Simulation summary

According to GW (G₀W₀@PBEsol), ordered GaP0.5As0.5 (space group P3m1) has a calculated band gap Eg of 1.52 eV. Experiment gives GaP0.5As0.5 (alloy, F-43m) a band gap of 2.0 eV (300 K). According to r2SCAN meta-GGA, Mg2CdCaTe4 (space group Cm) has a calculated band gap Eg of 2.29 eV. According to DFT (PBEsol), half-Heusler TiPtSn ((001)-plane biaxial strain: -1.5%) has a calculated band gap Eg of 0.78 eV. According to PBEsol0, Al5PAs2Sb2 (space group Cm) has a calculated band gap Eg of 2.22 eV.